DFT results

Compound & Symmetry & System & Theory & Remark & Result & lab value \\
\hline
single-layer GeS with the SnS-type structure & - & at +2% strain along the zigzag axis with the other axis held, in a form with no polar shift, on the polar form's lattice & r²SCAN+rVV10 & not checked against measurements & relative energy (polar phase set to zero) 841.52 meV per 4-atom cell & - \\
tantalum & Im-3m, no. 229 & C interstitial, energetically favored site, carbon surrounded by 6 Ta, supplied by CH4 decomposition giving off H2 & RPBE on rescaled r²SCAN geometries & the same calculation in r2SCAN missed its lab check on heats of solution & solution energy E_sol excluding zero-point energy 0.37 eV; energy of solution corrected for zero-point vibrations using r2SCAN frequencies -0.16 eV & - \\
Cu & Fm-3m & P-P pair (P on Cu's site), 108-site supercell, 3.71 Å apart, on lattice sites 3.57 Å apart, sharing 4 host neighbours & RPBE on rescaled r²SCAN geometries & the same calculation in r2SCAN missed its lab check on indium's pairs in Cu and Ag & Eb (positive if bound) 0.040 eV & - \\
4H-SiC (P63mc) with Al on 1.56% of the C sites (7.6×10²⁰ cm⁻³) & - & periodic array of neutral dopants, site beside 4 Si (hexagonal), at the undoped r2SCAN lattice, site symmetry 3m, no spin-orbit coupling & HSE06 on r²SCAN geometries & not checked against measurements; another form is close in energy, and other methods may prefer it & Al contribution to the conduction band minimum 1.5 %; conduction-band-edge spin splitting ΔEc (minority − majority) 0.009 eV & - \\
InGaZnO4 with an amorphous structure & - & In atom (bonded to 5 O; to 6 O without the defect; 3.62 Å from the defect) at interstitial H (charge -1; as a hydroxyl; nearest metals Zn at 2.3 Å, In at 2.4 Å, Zn at 2.4 Å, Zn at 2.5 Å and Zn at 2.8 Å) & r2SCAN & such values missed their lab check, which had only other elements; a learned potential made the glass; it may ionize in a larger cell; metals trap two of the electrons, and in HSE06 such forms are almost never as stable as charge +1; includes a lasting rearrangement of the glass & ¹¹⁵In quadrupolar coupling constant C_Q -191 MHz; η (EFG) 0.72 & - \\
CH2NH/TiSi2(021) adsorption system (C49 phase, Si outermost layer, axes ordered a < c < b) & - & - & detailed balance with unit sticking on r²SCAN+rVV10//rev-vdW-DF2 & the same calculation in rev-vdW-DF2 missed its lab check on binding energies; the surface itself rearranges & log10 k_des (s⁻¹) at 200 °C -3.9; log10 k_des (s⁻¹) at 300 °C -0.1; log10 k_des (s⁻¹) at 400 °C 2.5 & - \\
PtLuGe & Pnma, no. 62 & cell setting with b < a < c & r2SCAN & - & lattice parameter a 6.862 Å; unit-cell edge length b 4.296 Å; lattice constant c 7.527 Å & a = 6.831, b = 4.292, c = 7.503 Å (single crystal, single-crystal diffraction, on the paper's own axes) \\
two-atom system of uncharged Hg and Bi in free space & - & lowest-energy state found, with respect to the isolated atoms & scalar-relativistic CCSD(T) & not checked against measurements; lacks spin-orbit coupling, which matters here & E_int at R = 1.2 Å 181.3 eV; E_int at R = 1.3 Å 119.0 eV; E_int at R = 1.4 Å 77.68 eV; E_int at R = 1.5 Å 50.93 eV; E_int at R = 1.6 Å 33.48 eV; E_int at R = 1.8 Å 14.50 eV & - \\
F–H bond cleavage in adsorbed HF, leaving F* and H*, on tetragonal MoSi2(112) with Si termination & - & - & harmonic transition-state theory on optB88-vdW//rev-vdW-DF2 & the same calculation in rev-vdW-DF2 missed its lab check on barriers; the surface itself rearranges & decadic logarithm of the forward rate coefficient in s⁻¹ at 200 °C 8.6; decadic logarithm of the forward rate coefficient in s⁻¹ at 300 °C 9.1; decadic logarithm of the forward rate coefficient in s⁻¹ at 400 °C 9.4; log10 of the backward rate constant in site⁻¹ s⁻¹ at 300 °C and unit coverages -7.7; log10 of the reaction probability per gas-surface collision at 300 °C -2.4 & - \\
first transition state in the aqueous cleavage of the Si-O bond of Si(CH3)3-OSi(OH)3 (a cluster model of a silylated oxide or low-k film) by HF2⁻ & - & 3 further explicit waters, etchant at 1 mol/L, associative path; at this point: Si-F forms and 2 H transfers & B3LYP-D4/C-PCM & - & Si–O distance to the leaving group 1.799 Å; absolute value of the imaginary frequency 91 cm^-1; incipient Si–F bond length 2.128 Å; angle of the bond being formed to the leaving-group bond 172 ° & - \\
Si27C18O45H54 supercell representing low-k OSG (SiCOH) with 2 terminal methyls per 3 Si & - & one H2 molecule & transition-state theory on r²SCAN+rVV10 & not checked against measurements; the glass is a bond-switching model; uncertain by an order of magnitude or more; a real film may be far more permeable; in some cells the top is approximate, as no saddle converged & median log10 gas permeability over 5 cells (mol·m⁻¹·s⁻¹·Pa⁻¹, dilute limit, 25 °C) -14.5; median log10 gas permeability over 5 cells (mol·m⁻¹·s⁻¹·Pa⁻¹, dilute limit, 200 °C) -13.8; median log10 gas permeability over 5 cells (mol·m⁻¹·s⁻¹·Pa⁻¹, dilute limit, 400 °C) -13.3 & - \\
MeOH adsorbed on Mo(110), with half a layer of O in threefold hollows (2×1) & - & coverage 0.89 × 10¹⁴ cm⁻², molecular state & r²SCAN+rVV10 & - & surface deformation energy 0.09 eV; adsorbate distortion energy 0.05 eV; interaction energy (E_int) of the distorted fragments, adsorbate and surface -1.16 eV; change in nonlocal dispersion energy on adsorption -0.27 eV; adsorption-induced change in zero-point energy 0.06 eV; maximum adsorbate vibrational wavenumber (harmonic approximation) 3596 cm^-1 & - \\
Be12Mo & I4/mmm, no. 139 & r²SCAN geometry & r²SCAN + SOC & - & G/A (ballistic) across (001) 0.424 ×10¹⁵ S/m²; G/A (ballistic) across (100) 0.297 ×10¹⁵ S/m²; G/A (ballistic) across (110) 0.311 ×10¹⁵ S/m²; G/A (ballistic) across (101) 0.397 ×10¹⁵ S/m²; G/A (ballistic) across (111) 0.381 ×10¹⁵ S/m² & - \\
thermal ALD of RuSi on Ru/Si-terminated CsCl-type RuSi(110) from RuH2(PF3)4, then SiH3N(CH3)2 & - & doses: 10 Pa for 2 s then 100 Pa for 10 s, with 5 s purges & a mean-field microkinetic model on RPBE//rev-vdW-DF2 (worse than guessing on published processes) & this model missed its lab check; growth from the precursor alone may be false; saturation is unsure, as dense layers rebuild the surface; no growth of RuSi; that may be false, as this functional puts deposition too far uphill & net Ru GPC at 300 °C 0.00 atoms/nm²; net Si GPC at 300 °C 0.00 atoms/nm²; net Ru GPC at 400 °C 0.00 atoms/nm²; net Si GPC at 400 °C 0.00 atoms/nm² & - \\
aqueous conversion of [Bi(C2H3O2)(H2O)6]²⁺ (dodecahedral, singlet, ligand bound by 2 carboxyl O) to [Bi(C2H3O2)(H2O)5]²⁺ (capped trigonal prismatic, singlet, ligand bound by 2 carboxyl O) & - & balanced by liquid water; ligand, in any protonation state: acetate & LC-ωPBE-D3(BJ)/SMD//B3LYP-D4 with no outer waters & not checked against measurements & standard Gibbs energy difference (products − reactants) at 25 °C -1.3 kJ/mol & - \\
alpha-SnO & P4/nmm & Al on Sn's site & HSE06 & - & minimum Al–O interatomic distance in charge state +1 1.82 Å; Al displacement from the ideal lattice site, charge state +1 0.94 Å & - \\
(0001) surface of wurtzite CoO bearing 5.7 bridging OH groups per square nanometre, representing cobalt native oxide & - & reaction O-H* + HfCl4 → O-HfCl3* + HCl at a full inhibitor layer of butanethiol (bound by BuSH + OH* → C4H9S* + H2O; 5.7 per nm²), less one molecule per cell,, supercell area 1.40 nm², p_gas = 10 Pa & transition-state theory on r²SCAN+rVV10 & not checked against measurements; from a constrained structure, not a true saddle; the top may be a constrained point on the way into the layer; with estimated vibrations & Arrhenius activation energy of the reaction from the adsorbed state at 250 °C 1.21 eV; log10 of the forward prefactor in s⁻¹ at 250 °C, with the adsorbed state as the initial state 12.3; log10 k_fwd (k_fwd in s⁻¹, adsorbed reactant) at 250 °C 0.7; log10 of the reaction probability per surface collision at 250 °C -7.1 & - \\
rutile-phase TiO2 containing 2 Al in place of Ti and 1 vacant O site per 8 formula units & - & min-energy config. found, (101) film, 50% of full strain to RuO2 lattice, SG P1, ideal rutile axes & PBEsol on r²SCAN+rVV10 geometries & not checked against measurements & mean Z*aa(Al) 3.46 e; mean Born charge of aluminum in the b direction 3.43 e; mean Z*cc(Al) 3.50 e; mean Z*aa(Ti) 5.26 e; mean Born charge of titanium in the b direction 5.19 e; mean Z*cc(Ti) 6.38 e & - \\
hydroxylated anatase TiO2(001), with 4.7 terminal OH per nm² & - & reaction O-Ti(NMe2)3* + H2O → O-Ti(NMe2)2(OH)* + HNMe2 (co-reactant's ligand exchange; following O-H* + Ti(NMe2)4 → O-Ti(NMe2)3* + HNMe2; the grafted Ti is bonded to one O of the surface), 1.28 nm² cell & transition-state theory on r²SCAN+rVV10 & this method missed its lab check on barriers; a barrierless path may exist; a higher saddle may lie on the way; a lower path may exist & log10 of the rate in s⁻¹ per unoccupied site for gas-phase reactant at 1 Torr crossing the barrier at 100 °C 1.6; log10 of the rate in s⁻¹ per unoccupied site for gas-phase reactant at 1 Torr crossing the barrier at 200 °C 1.7; log10 of the rate in s⁻¹ per unoccupied site for gas-phase reactant at 1 Torr crossing the barrier at 300 °C 1.8; log10 of the rate in s⁻¹ per unoccupied site for gas-phase reactant at 1 Torr crossing the barrier at 400 °C 1.9; log10 of the rate constant in s⁻¹ from the adsorbed state at 100 °C 3.6; log10 of the rate constant in s⁻¹ from the adsorbed state at 200 °C 5.5 & - \\
antipolar orthorhombic (Pbca) Hf0.5Zr0.5O2 with Si on 6.25% of the cation sites & - & clamped to the polar phase's (111) plane at -2% biaxial strain, in its own lowest orientation, one quasi-random Hf15Zr15Si2O64 cell & r²SCAN+rVV10 & not checked against measurements & relative energy with respect to the ferroelectric Pca2_1 film 4.5 meV per formula unit & - \\
InGaZnO4 (R3m) with La on 25% of the Zn sites (3.1×10²¹ cm⁻³) & - & crystal with Ga and Zn in separate layers, periodic array of neutral dopants, at the undoped r2SCAN lattice, no spin-orbit coupling & HSE06 on r²SCAN geometries & this method missed its lab check & optical band gap widening of the undoped host with the same number of electrons in the rigid-band model 2.012 eV; optical effective mass for the same electron doping modeled by a rigid Fermi-level shift in the undoped host 0.637 m₀; unscreened plasmon energy of the undoped host at matched electron density in the rigid-band approximation (RBA) 2.58 eV & - \\
atomic H adsorbed on bare tetragonal W2N(001), of the β-Mo2N type & - & surface coverage 0.68 /nm² & vdW-DF2 & the same calculation in r2SCAN+rVV10 missed its lab check; the surface is metastable, as it has a lower form & adsorption energy E_ads (negative = exothermic) -3.06 eV; adsorption energy relative to ½ H2 -0.62 eV & - \\
chlorinated m-HfO2(-111) with 9.2 Cl/nm² & - & reaction Hf* + 4 Cl* + CH4(g) → Hf vacancy + HfCl3(CH3)(g) + HCl(g) at a top Hf atom (originally bonded to 4 O and 3 Cl), cell area 1.31 nm² & HSE06-D3(BJ)//r²SCAN+rVV10 & r2SCAN+rVV10 missed its lab check on which materials etch; includes the strain of a crowded layer; may include a rearrangement of the surface & ΔE_rxn per atom removed (overall reaction) 3.91 eV & - \\
the reaction CH3I* → CH3* + I* on Ni(111) & - & - & RPBE//rev-vdW-DF2 & not checked against measurements & ΔE_rxn (species adsorbed separately) -1.15 eV & - \\
amorphous In-Ga-Zn oxide (In:Ga:Zn = 2:1:2) & - & In atom (neighbours O at 2.07, 2.15, 2.21, 2.23, 2.23 and 2.25 Å; nearest metal Zn at 3.02 Å; 4.19 Å from the defect) at interstitial H (charge 0; as H on metal; nearest metals Zn at 1.7 Å, Zn at 2.8 Å, Ga at 2.9 Å, In at 3.2 Å and In at 3.3 Å) & r2SCAN & a learned potential made the glass; the structure isn't a minimum in HSE06; this method's Ga and In couplings were 30 to 70% too small in two measured radicals; the isotropic part lacks core polarization; this form is never the stable one in HSE06 & isotropic ¹¹⁵In HFCC -30.4 MHz; smallest-magnitude principal value of the ¹¹⁵In hyperfine tensor -28.3 MHz; middle eigenvalue of the In-115 hyperfine matrix (ordered by magnitude) -31.1 MHz; largest-magnitude principal value of the ¹¹⁵In hyperfine tensor -31.7 MHz & - \\
aqueous cleavage of the Sn-O bond of Sn(OH)3-OZn(OH)(H2O)2 (a cluster model of an oxide of In, Ga, Zn or Sn, such as IGZO or ITO) by H2O2 (keeping its O-O bond) & - & microsolvated by 3 extra waters, 1 mol/L etchant, metal binds the entering ligand first & r²SCAN-D4/SMD//B3LYP-D4 & this method missed its lab check; includes the metal's uptake of water; the metal may hold too few waters; forms with a further bridge, which can be much lower, were left out & G(reactant complex) − G(separated reactants) at 25 °C -100.9 kJ/mol; Gibbs free energy difference ΔG at 25 °C of transition state 1 (Sn-O formation accompanied by H transfer) with respect to the sum of the isolated reactants -69.8 kJ/mol; relative Gibbs energy of intermediate 1 (bond intact, new group other than H2O on the metal center, 25 °C, separated reactants = 0) -117.0 kJ/mol; relative Gibbs energy of TS2 (2 H transfers, 25 °C, separated reactants = 0) -64.3 kJ/mol; second-intermediate free energy referenced to the free reactants (bond not yet broken, entering group other than water bonded to the metal, 25 °C) -66.5 kJ/mol; G(TS3, Sn-O breaking) − ΣG(isolated reactants) at 25 °C -58.3 kJ/mol & - \\
product-side complex on the gas-phase ligand-exchange pathway from BCl3 + Al(C2H5)3 to BCl2CH2CH3 + Al(C2H5)2Cl & - & spin-zero state & ωB97X-D3(BJ) & - & r_B–Cl (bond cleaved in the reaction) 1.99 Å; MBO of the B–Cl bond that breaks in the reaction 0.74; r_Al–C (bond cleaved in the reaction) 4.07 Å; MBO of the Al–C bond that breaks in the reaction 0.00; B–C distance (bond formed in the reaction) 1.58 Å; B-C Mayer bond order (bond formed by the reaction) 1.20 & - \\
splitting of surface-bound MoH into adsorbed molybdenum and hydrogen atoms on Si-terminated Mo5Si3(110) & - & - & harmonic transition-state theory on optB88-vdW//rev-vdW-DF2 & the same calculation in rev-vdW-DF2 missed its lab check on barriers; the saddle has no imaginary mode on a rigid slab; DFT didn't follow the whole path & decadic logarithm of the forward rate coefficient in s⁻¹ at 200 °C 12.2; decadic logarithm of the forward rate coefficient in s⁻¹ at 300 °C 12.4; decadic logarithm of the forward rate coefficient in s⁻¹ at 400 °C 12.5 & - \\
palladium silicide & P-62m, no. 189 & vacancy on the Si sublattice & PBEsol & the same calculation in r2SCAN missed its lab check on diffusion in compounds; the crystal distorts easily, so it may depend on the cell & effective defect formation energy in the stoichiometric compound at 300 °C 1.76 eV & - \\
(Mg, Zr)-codoped w-AlN with Mg on 4.17% and Zr on 4.17% of cation sites & - & single-domain, fully relaxed Al44Mg2Zr2N48 supercell, one special quasi-random structure & PBEsol & the same calculation in r2SCAN+rVV10 missed its lab check & d33 piezoelectric coefficient 8.1 pm/V; d31 piezoelectric coefficient -3.2 pm/V; d15 piezoelectric coefficient -3.3 pm/V; effective piezoelectric coefficient d33,f of a clamped film along c 5.77 pm/V & - \\
rutile-phase TiO2 with 1 substitutional Ge on the Ti sublattice per 8-formula-unit supercell & - & (110) layer locked in plane to the MoO2 lattice, single-domain monoclinic Cm, parent rutile cell with b ≥ a, all lattice vectors held fixed, 0 K & r²SCAN+rVV10 with PBEsol's Born charges and ε∞ & this method missed its lab check; for one orientation of the dopants; undoped rutile TiO2 comes out much too soft & smallest eigenvalue of the static dielectric tensor 37.1; intermediate principal static dielectric constant 59.0; largest eigenvalue of the static dielectric tensor 69.8 & - \\
aqueous oxidation of the Si-C bond of Si(OH)3-CH3 (a cluster model of a low-k organosilicate) by peracetic acid & - & 3 extra explicit H2O, [etchant] = 1 M, multistep oxidation, not the lowest path found & ωB97M-V/SMD//B3LYP-D4 & this method missed its lab check; a structure keeps a stray imaginary mode; probably too high, as this functional overestimates saddles with a long O-O bond & free energy of activation ΔG_act (25 °C, max. rise from reactants or any prior minimum) 168.5 kJ/mol & - \\